Computed values

Q: What does rSCAN give for pyrite-type platinum diphosphide [Pa-3, #205]?
A: The volume is 15.6 Å³/atom.
In experiments on it, the volume is 15.40 Å³/atom (diffraction).

Task: estimate the PET-OMat-S (machine-learned potential) result for cubic BeZrIrAl [P-43m, #215].
Answer: volume 15.2 Å³/atom

Q: What does vdW-DF3-opt1 give for trigonal Ti7W6O30 [P3, #143]?
A: The volume is 12.2 Å³/atom.

Q: What does N12 give for rhombohedral Ca4CdPb2 [R-3m, #166]?
A: The volume is 31.7 Å³/atom.

Task: estimate the optB88-vdW result for tetragonal Ti2SiAsTe2 [P-4m2, #115].
Answer: volume 21.5 Å³/atom

Task: estimate the r2SCAN result for FeAl4 [I4/m].
Answer: volume 13.8 Å³/atom

Q: What does PET-OMat-S (machine-learned potential) give for monoclinic La2CoSiGe [Cm, #8] (uniaxial strain ε = -1.6% along [100])?
A: The volume is 22.6 Å³/atom.

Task: estimate the r2SCAN result for orthorhombic Mg2Cd2ZnSe5 [Imm2, #44].
Answer: volume 26.5 Å³/atom

Task: estimate the r2SCAN result for CuMoF6 [R-3].
Answer: volume 12.7 Å³/atom

Q: What does MACE-MPA-0 (machine-learned potential) give for trigonal CoNi3SiGe [P3m1, #156]?
A: The volume is 11.3 Å³/atom.

Task: estimate the MACE-MPA-0 (machine-learned potential) result for body-centered cubic platinum.
Answer: volume 16.1 Å³/atom
Experimentally, Pt (Fm-3m) has a volume of 15.09 Å³/atom (diffraction).

Q: What does PBEsol give for In2Al3P5 [R3m] (-1% biaxial strain in the (0001) plane)?
A: The volume is 22.0 Å³/atom.